| formula | space group | system | theory | remark | computed band gap [eV] | measured |
|---|---|---|---|---|---|---|
| CrPd3As2 | Ibam | - | HSE06 | - | 0.00 | - |
| monoclinic Sn₂Cr₃S₈ | C2/m, #12 | - | HSE06 | - | 0.00 | - |
| orthorhombic TeO₂Cl₂ | Fdd2, #43 | - | HSE06+D3(BJ) | - | 3.69 | - |
| tetragonal MoWO₆ | P4mm, #99 | - | vdW-DF | doubtful: the gap is so narrow that the bands may be crossed or inverted | 0.07 | - |
| monoclinic HfTiVSe₆ | Cm, #8 | -1.5% uniaxial strain along [010] | HSE06+D3(BJ) | - | 0.00 | - |
| Fe2Ni5Zn | I4/mmm | - | HSE06 | - | 0.00 | - |
| TiAu2 | I4/mmm | +0.75% biaxial strain in the (110) plane | r²SCAN | - | 0.00 | - |
| monoclinic CoTeI | P2₁/m, #11 | - | vdW-DF2 | - | 0.30 | - |
| monoclinic ScV₂O₆ | C2/m, #12 | - | HSE06 | - | 0.00 | - |
| triclinic Ba₁₀N₄SeS₃ | P1, #1 | - | GW (G0W0@r2SCAN) | - | 1.08 | - |
| TaNbO5 | Pm | - | HSE06 | - | 3.10 | - |
| hexagonal Hf₄AlC₂Se | P6̄m2, #187 | +1.5% biaxial strain in the (0001) plane | r²SCAN | - | 0.00 | - |
| tetragonal Sn₃Ge₃Se₅Te | P4mm, #99 | - | HSE06 | - | 0.42 | - |
| monoclinic PdTeBr | C2/m, #12 | - | evGW0@r2SCAN | - | 1.13 | - |
| CO2 | P42/mnm | started as P42/mnm | RS-DDH | - | 11.57 | - |
| monoclinic Hf₃Si₅Ge | C2, #5 | on the lattice of Ti3Si5Ge | HSE06 | - | 0.00 | - |
| triclinic AgAlClBr₃ | P1, #1 | - | MS2 | - | 3.74 | - |
| tetragonal Zr₃GeO₈ | I4̄2m, #121 | +3.6% shear strain between [001] and [110] | N12 | - | 4.21 | - |
| rhombohedral Sn₇Pb₂Si₅ | R3m, #160 | - | r²SCAN | - | 0.00 | - |
| LuScH4F2 | I4/mmm | on the lattice of LuAlH4F2 | PBEsol | - | 1.67 | - |
| rhombohedral Mo₃TaC₂N₂ | R3̄m, #166 | on the lattice of Zr3TaC2N2 | BEEF-vdW | - | 0.00 | - |
| Lu6O3N2 | C2/m | -0.75% biaxial strain in the (100) plane | HSE12 | - | 0.00 | - |
| trigonal YGeTaO₆ | P312, #149 | - | DD-r2SCANH | - | 5.92 | - |
| orthorhombic nitrogen | Immm, #71 | - | LDA | - | 7.04 | N2 (Pa-3): optical gap = 8.5 eV (film, 6 K, VUV absorption) |